formula & space group & method & result & measured \\
\hline
GeSiO4 & I-4 & a calculation of effective masses (r²SCAN on HSE06's structure, without spin-orbit coupling) & ⟨m$_h$*⟩ 13.20 m_e; DOS effective mass of electrons m$_{de}$ 0.54 m_e; minimum directional electron effective mass 0.53 m_e; m*$_e$ along the heaviest axis 0.56 m_e; splitting between the lowest and next conduction bands at the conduction band minimum 3.95 eV; DOS effective mass m$_d$* for holes 23.98 m_e & - \\
NiSb2 & Pa-3 & r²SCAN & average volume per atom 21 Å³/atom & NiSb2 (Pnnm): volume 19.00 Å³/atom (diffraction) \\
CdIn2Se4 & P-42m & G0W0@r²SCAN & minimum direct gap from r²SCAN-based G₀W₀ 2.10 eV; difference between the direct and fundamental band gaps (G0W0 from r2SCAN) 0.00 eV & smallest direct gap 1.72 eV (photocurrent spectral response in a photoelectrochemical cell) \\
RbSr$_3$SbO$_6$ & R$\bar{3}$c & r²SCAN & computed energy gap 3.3 eV & - \\